Computed values

Q: What does DFT-r2SCAN give for YLa2Ge6 [#65]?
A: The formation enthalpy is -0.67 eV per atom.

Q: What does DFT-r2SCAN give for Pd4BaSe6 [#12]?
A: The bulk modulus B0 is 34 GPa.

Task: estimate the r2SCAN+U result for V2O3 [Ibca] (remark: the magnetic order is undecided).
Answer: highest magnetic moment on any atom 1.56 μB
In experiments on V2O3 (phase not stated), the ordered moment is 1.2 μB (for V, antiferromagnetic insulating phase).

Q: What does PBEsol+DMFT at 600 K, paramagnetic give for CoLaSrO4 [#12] (double counting: following, kelvin: 600) (remark: probably too wide)?
A: The energy gap from paramagnetic DMFT is 1.2 eV.

Task: estimate the DFT-PBE result for Gd3RhPt2Sn3 [P-62m].
Answer: mass per unit volume 11.01 g/cm3, energy relative to competing phases -33 meV atom⁻¹, cohesive energy of the solid 5.19 eV per atom and Fermi-level density of states 0.48 per eV per atom

Task: estimate the r2SCAN+rVV10 result for BiSr3O3Cl3 [#62].
Answer: computed VBM–CBM gap 4.34 eV

Task: estimate the r2SCAN+D4 result for SBr2 [R-3].
Answer: formation enthalpy 0.04 eV per atom

Task: estimate the r2SCAN+rVV10 result for AuCuNa2Br6 [#8].
Answer: mass per unit volume 4.44 g/cm3, energy relative to competing phases 97 meV atom⁻¹ and cohesive energy of the solid 2.70 eV per atom

Task: estimate the DFT-r2SCAN result for ZnPdEu [#62].
Answer: magnetization M 2.36 Bohr magnetons per atom

Task: estimate the DFT-PBEsol result for Nb3O7 [#119].
Answer: mass per unit volume 4.79 g/cm3 and Fermi-level density of states 0.30 per eV per atom

Task: estimate the r2SCAN+rVV10 result for BaCsPS4 [#62].
Answer: mass per unit volume 3.59 g/cm3, energy relative to competing phases -41 meV atom⁻¹ and cohesive energy of the solid 4.15 eV per atom

Q: What does DFT-PBE give for BiGaAu [#129]?
A: The mass per unit volume is 10.57 g/cm3, the energy relative to competing phases is 60 meV atom⁻¹, the cohesive energy of the solid is 2.83 eV per atom and the Fermi-level density of states is 0.41 per eV per atom.

Q: What does DFT-r2SCAN give for SrPd3H [Pm-3m]?
A: The magnetization M is 0.00 Bohr magnetons per atom.

Task: estimate the r2SCAN+rVV10 result for NaSbS2 [#43].
Answer: magnetization M 0.00 Bohr magnetons per atom

Task: estimate the DFT-r2SCAN result for Fe2Mn2Ta3As [#99].
Answer: computed VBM–CBM gap 0.00 eV

Task: estimate the DFT-r2SCAN result for TaMn [Pm-3m].
Answer: formation enthalpy -0.13 eV per atom

Task: estimate the DFT-r2SCAN result for alpha-BaHfP2O8.
Answer: ε∞ (r2SCAN) 2.83

Task: estimate the DFT-r2SCAN result for CoMnC3N3 [#2].
Answer: magnetization M 0.13 Bohr magnetons per atom

Task: estimate the an independent-particle absorption spectrum (r2SCAN+rVV10, shifted to HSE06's gap) result for ScLaSe3 [#62] (gap: HSE06, wavelength: 589, thickness: 500).
Answer: computed absorption onset offset E_onset − Eg 0.17 eV, polarization anisotropy of the absorption onset 0.13 eV, α at λ = 589 nm 0.00 per μm and maximum theoretical power conversion efficiency (PCE) of a solar absorber layer 500 nm thick 14.1 %

Task: estimate the r2SCANh result for wurtzite MgS.
Answer: magnetization M 0.00 Bohr magnetons per atom

Task: estimate the DFT-HSE06 result for Au3Lu3Sb4 [#220].
Answer: computed VBM–CBM gap 0.97 eV

Task: estimate the DD-r2SCANH with spin-orbit coupling result for InLiK2F6 [#225].
Answer: computed VBM–CBM gap 11.51 eV

Q: What does r2SCAN+rVV10 give for Na2Bi2Sc3F17 [P-1]?
A: The mass per unit volume is 4.22 g/cm3, the energy relative to competing phases is 65 meV atom⁻¹ and the cohesive energy of the solid is 4.95 eV per atom.

Q: What does the RPA on formation and cohesion (on PBEsol's orbitals) give for YB2C [#55]?
A: The atomisation energy per atom within the random phase approximation (RPA) is 6.13 eV per atom and the formation energy E_f at the RPA level is -0.63 eV per atom.

Task: estimate the r2SCAN+U+rVV10 result for NiMnO6H6 [#1].
Answer: formation enthalpy -1.27 eV per atom

Q: What does DFT-r2SCAN give for MnLiGe [#194]?
A: The magnetization M is 1.31 Bohr magnetons per atom.

Task: estimate the DFT-r2SCAN result for TlFeS2 [I-4m2].
Answer: highest magnetic moment on any atom 3.38 μB, μ_0M_s 0.00 T and FM stabilisation energy against the most favourable competing order -486.9 meV per magnetic atom
In experiments on TlFeS2 (C2/m), the ordered moment is 1.85 μB (powder, for Fe, neutron diffraction).

Task: estimate the DFT (LDA) result for Mn3SiC [#140].
Answer: formation enthalpy -0.28 eV per atom

Q: What does r2SCAN+D4 give for (C2H6SBr)2(TeBr6) [#2]?
A: The mass per unit volume is 2.92 g/cm3 and the energy relative to competing phases is 19 meV atom⁻¹.

Task: estimate the optB86b-vdW result for Pt3Te2Se4 [#12].
Answer: formation enthalpy -0.36 eV per atom

Q: What does r2SCAN fit to orders, Monte Carlo give for ZnMn2F6 [C2/m] (transition: Curie)?
A: The Curie temperature TC by total-energy mapping is 41 K.

Q: What does r2SCAN+rVV10 give for InPb2CsO6 [#12]?
A: The V/N is 20.3 Å3/atom.